## tetragonal mercuric telluride (P42/mnm), +1% biaxial strain in the (001) plane
Stillinger-Weber (force field) results
remark: without LO-TO splitting
highest phonon wavenumber at q = 0 (without LO–TO splitting): 200 cm-1
lab value: HgTe (zinc blende, F-43m): highest zone-centre phonon 116 cm⁻¹ (film, 1.5 K, resonant Raman scattering)